Computed values

formula & space group & system & experiment & method & remark & result \\
\hline
HfGe & P$\bar{3}$m1, trigonal & point defect As$_\text{Ge}$, 25% As substitution & - & GGA-PBE & - & a-axis lattice constant 3.504 Å; unit-cell parameter c 7.759 Å; average nearest-neighbor distance at the 3-coordinate dopant site 2.553 Å; atomic volume change ΔΩ/Ω$_0$ 0.283 % \\
chalcopyrite ZnGeP$_2$ & I$\bar{4}$2d, tetragonal & point defect P$_\text{Ge}$[0], 32-atom host supercell, chemical potentials taken from the elemental phases & - & GGA-PBEsol & - & formation energy 1.26 eV \\
SnSSe & P3m1, trigonal & atomically thin sheet, layer number N = 1 & - & r2SCAN+rVV10 & doubtful & valence band maximum below the vacuum level 6.60 eV \\
RbGaF$_4$ & I$\bar{4}$m2, tetragonal & (100)-oriented surface, film thickness 3.7 Å & - & DFT-LDA & - & valence band maximum below the vacuum level 7.99 eV \\
AgIn & P$\bar{6}$m2, hexagonal & (11$\bar{2}$0)-oriented surface, film thickness 6.4 Å & - & PET-MAD-S 1.6 (machine-learned potential) & - & γ$_{surf}$ 0.56 J/m² \\
Nb$_3$W$_5$Se$_8$S$_8$ & P1, triclinic & - & - & PBE+D3(BJ) & - & E$_f$ -0.85 eV/atom \\
Ta$_3$CN$_2$ & Imm2, orthorhombic & (010)-oriented surface, film thickness 13.5 Å & - & GGA-PBE & - & DOS within ~0.2 eV of E$_F$ 0.362 states/eV per atom \\
BaSrMn2O6 & P63/mmc & - & - & r2SCANh & not the ground state & theoretical band gap E$_g$ 2.00 eV \\
Ga4TeSe2S & P3m1 & Br substituting for S, 1 in 4 & - & PBEsol+D3(BJ) & doubtful & total spin moment m$_s$ of the cell 0.445 Bohr magnetons; largest single-site spin moment (m$_{max}$) 0.023 Bohr magnetons \\
ordered Hg$_{0.5}$Cd$_{0.5}$Se$_{0.5}$Te$_{0.5}$ & R3m, rhombohedral & (11$\bar{2}$0)-oriented surface, film thickness 4.6 Å & - & SCAN & - & valence band maximum below the vacuum level 5.57 eV \\
SnO$_2$ & P$\bar{3}$m1, trigonal & atomically thin sheet, 3 monolayers & - & PBE+D3(BJ) & - & average nearest-neighbor distance 2.119 Å; distance between the outermost atomic planes 11.23 Å; avg. interlayer spacing 4.601 Å \\
In$_3$P$_2$As & P3m1, trigonal & - & - & GGA-PBEsol & - & a-axis lattice constant 4.205 Å; unit-cell parameter c 10.30 Å; theoretical density 5.069 g/cc; average nearest-neighbor distance 2.558 Å; smallest interatomic separation 2.544 Å \\
wurtzite AlP & P63mc & (11-20) surface, 3.9 Å film & - & rSCAN & doubtful: it includes the strain energy of another functional's geometry & γ$_{surf}$ 0.78 J/m² \\
ordered In$_{0.5}$Ga$_{0.5}$As$_{0.5}$Sb$_{0.5}$ & Pmm2, orthorhombic & (100)-oriented surface, film thickness 10.9 Å & - & DFT-LDA & - & electron affinity χ 4.42 eV \\
h-MgO & P63/mmc & - & MgO (periclase, cubic, Fm-3m): density = 3.6 g/cm³ & GGA-PBEsol & - & a-axis lattice constant 3.494 Å; unit-cell parameter c 4.194 Å; theoretical density 3.019 g/cc; average nearest-neighbor distance 2.017 Å; smallest interatomic separation 2.017 Å \\
Ge$_2$SiC$_3$ & Cm, monoclinic & (010)-oriented surface, film thickness 9.6 Å & - & DFT-LDA & - & theoretical direct gap E$_g$,dir 0.396 eV \\
SrCu$_2$Sb$_2$ & P4/nmm, tetragonal & (110)-oriented surface, film thickness 4.5 Å & - & GGA-PBEsol & - & work function φ 3.89 eV \\
KInS$_2$ & I$\bar{4}$2d, tetragonal & - & KInS2 (C2/c): volume = 27.91 Å³/atom (diffraction) & PET-OMAD-S (machine-learned potential) & - & V/N 28.4 A^3/atom \\
β-HgS & F$\bar{4}$3m, cubic & point defect S$_\text{i}$[0], Hg-rich environment, 32 atoms per supercell & - & r2SCAN+D3(BJ) & doubtful: it includes the strain energy of another functional's geometry & formation energy 1.62 eV \\
AuCu3-type YIn3 & Pm-3m & (111) surface, 5.3 Å film & - & r²SCAN & - & DOS within ~0.2 eV of E$_F$ 0.698 states/eV per atom \\
HfPtSSe3 & Pm & neutral S-on-Pt antisite, 24-atom cell, from the pure elements & - & PBE+D3(BJ) & - & formation energy 2.02 eV \\
HfZrNbN$_3$ & Imm2, orthorhombic & (010)-oriented surface, film thickness 4.5 Å & - & DFT-LDA & - & work function φ 2.67 eV \\
1T-PtSe$_2$ & P$\bar{3}$m1, trigonal & atomically thin sheet, layer number N = 1 & - & vdW-DF-C09 & - & electron affinity χ 4.51 eV \\
TiSiC$_2$ & P3m1, trigonal & (11$\bar{2}$0)-oriented surface, film thickness 8.0 Å & - & GGA-PBE & - & electron affinity χ 3.62 eV \\
Au$_5$CuSn$_6$ & P$\bar{3}$m1, trigonal & point defect Pd$_\text{Au}$ (site 2 of 3), 20% Pd substitution & - & GGA-PBEsol & - & DOS within ~0.4 eV of E$_F$ 0.365 states/eV per atom \\
P & - & Sb substituting for P in a sheet, 1 in 32 & - & r²SCAN & - & theoretical widest gap in the density of states around E$_F$ 2.011 eV; theoretical occupied-unoccupied gap 2.011 eV \\
PbMgO$_2$ & P4/nmm, tetragonal & (100)-oriented surface, film thickness 9.6 Å & - & LAK & - & valence band maximum below the vacuum level 5.15 eV \\
HfSnS$_2$Se$_2$ & Pm, monoclinic & - & - & vdW-DF-C09 & doubtful: it includes the strain energy of another functional's geometry & E$_f$ -0.99 eV/atom \\
Zr$_2$Nb$_3$CN$_4$ & Cm, monoclinic & point defect V$_\text{N}$[0] (site 3 of 4), 30 atoms/cell & - & GGA-PBEsol & - & average outward displacement of the defect's nearest neighbors 0.050 Å; largest displacement of a host atom 0.112 Å \\
LuFe$_2$ & Fd$\bar{3}$m, cubic & point defect H$_\text{i}$[0], 24 atoms/cell & - & GGA-PBEsol & - & largest displacement of a host atom 0.091 Å \\
NbWSe4 & P-3m1 & Bi substituting for Nb, 25% Bi & - & r²SCAN & - & DOS within ~0.4 eV of E$_F$ 0.376 states/eV per atom \\
Hf$_3$Ru$_3$BiAsP & P$\bar{6}$, hexagonal & - & - & GGA-PBEsol & - & V/N 16.7 A^3/atom \\